pyrite-type NiS2 (Pa-3) by BLYP → a 5.810 Å [experiment: a = 5.668 Å (vaesite)]
orthorhombic YNiC2 (Amm2) by LAK → a 3.646 Å, lattice constant b 4.518 Å, lattice parameter c 6.067 Å [experiment: a = 3.573, b = 4.508, c = 6.035 Å (orthorhombic CeNiC2-type, Amm2 setting, powder XRD, on the paper's own axes)]
Sr2SnS3F2 (Pnma) by BLYP → a 6.122 Å, lattice constant b 19.371 Å, lattice parameter c 6.156 Å [experiment: a = 5.936, b = 18.842, c = 5.949 Å (diffraction, on the paper's own axes)]
monoclinic K2EuGeSe5 (P21/c) by GGA-PBE (remark: it relaxed far from the starting structure) → a 11.939 Å, lattice constant b 10.117 Å, lattice parameter c 8.958 Å, β angle 89.90 degrees